Calculated properties

Crystal & Space group & Case & Method & Average volume per atom [Å³/atom] & measured \\
\hline
hexagonal Mn$_5$Ni intermetallic & P$\bar{6}$2m, No. 189 & - & MACE-MPA-0 (machine-learned potential) & 11.1 & - \\
beta-Si$_3$N$_4$ & - & -1% uniaxial deformation along [0001] & GFN1-xTB (tight binding) & 11.3 & unstrained Si3N4 (P63/m): volume = 10.39 Å³/atom (200 K, diffraction) \\
monoclinic Ca$_6$Se$_3$O$_2$ & C2/m, No. 12 & - & DFT (LDA) & 21.5 & - \\
orthorhombic MgCaSeS & Amm2, No. 38 & -3.6% uniaxial deformation along [010] & DFT (PBEsol) & 22.9 & - \\